Simulation summary

SevenNet-0 (machine-learned potential) run on hexagonal CeCuSn (space group P6_3/mmc) finished: cell volume per atom = 23.3 Å^3/atom [experiment: volume 23.84 Å³/atom (diffraction)]
MACE-MPA-0+D3(BJ) (machine-learned potential) run on NaLiNb2O6 (space group R3) finished: cell volume per atom = 11.6 Å^3/atom
RPBE run on fcc Ni finished: cell volume per atom = 11.2 Å^3/atom [experiment: volume 10.94 Å³/atom (diffraction)]
DFT-PBE run on orthorhombic HfO4Zr (space group Cmmm) finished: cell volume per atom = 12.9 Å^3/atom
DFT-r2SCAN run on orthorhombic AlAs2Ga3Sb2 (space group Pmm2), 2 + 2 superlattice finished: cell volume per atom = 25.8 Å^3/atom
DFT-PBEsol run on 2H-CuScO2 (space group P63/mmc) finished: cell volume per atom = 12.5 Å^3/atom [experiment: volume 12.79 Å³/atom (250 K, diffraction)]
DFT-PBE run on tetragonal O6Pb2TiZr (space group P4mm), 1 + 1 superlattice finished: cell volume per atom = 14.3 Å^3/atom
PET-OMat-S (machine-learned potential) run on InGaSb2 (space group P3m1) finished: cell volume per atom = 33.4 Å^3/atom
PET-OMAD-S (machine-learned potential) run on orthorhombic HfO8TiW2 (space group Pmmm), 1 + 1 superlattice finished: cell volume per atom = 11.3 Å^3/atom
SevenNet-l3i5 (machine-learned potential) run on orthorhombic CrFeTe2 (space group Pmma), 1 + 1 superlattice (remark: not the ground state) finished: cell volume per atom = 20.4 Å^3/atom
PET-OMAD-S (machine-learned potential) run on trigonal AsIn3Sb2 (space group P3m1) finished: cell volume per atom = 32.4 Å^3/atom
DFT-PBE run on orthorhombic AsIn4PSb2 (space group P222_1), 2 + 2 superlattice finished: cell volume per atom = 32.4 Å^3/atom
DFT-PBE run on rhombohedral AlAs3Ga2InSb (space group R3m), 2 + 2 superlattice finished: cell volume per atom = 26.8 Å^3/atom
PET-MAD-S 1.6 (machine-learned potential) run on tetragonal CdTe2Zn (space group P-4m2) finished: cell volume per atom = 31.7 Å^3/atom
DFT-PBEsol run on tetragonal Br2CsRb (space group P4/mmm), 1 + 1 superlattice finished: cell volume per atom = 35.7 Å^3/atom
PBE+D3(BJ) run on rhombohedral AlSeTeTl (space group R3m) finished: cell volume per atom = 29.6 Å^3/atom
MACE-MPA-0 (machine-learned potential) run on tetragonal As2PPd4SbSr2 (space group P4mm), 2 + 2 superlattice finished: cell volume per atom = 20.7 Å^3/atom
GFN1-xTB (tight binding) run on monoclinic As2Ga3InP2 (space group Pm), 2 + 2 superlattice finished: cell volume per atom = 23.6 Å^3/atom
MACE-MPA-0 (machine-learned potential) run on monoclinic HfN2Ti (space group C2/m) finished: cell volume per atom = 10.8 Å^3/atom
rigid-ion Morse (force field) run on orthorhombic O4SnTi (space group Cmmm), 3 + 3 superlattice finished: cell volume per atom = 11.2 Å^3/atom
DFT (LDA) run on monoclinic S2SeTeZn4 (space group Pm), 2 + 2 superlattice finished: cell volume per atom = 21.5 Å^3/atom
DFT-PBEsol run on orthorhombic BNi (space group Pnma) finished: cell volume per atom = 7.9 Å^3/atom [experiment: BNi (Cmcm): volume 8.02 Å³/atom (diffraction)]
MACE-MPA-0 (machine-learned potential) run on monoclinic AlGaNP (space group Pm), 3 + 3 superlattice finished: cell volume per atom = 15.6 Å^3/atom
DFT-PBE run on ThCr2Si2-type Co2P2Sr finished: cell volume per atom = 16.6 Å^3/atom [experiment: volume 16.71 Å³/atom (diffraction)]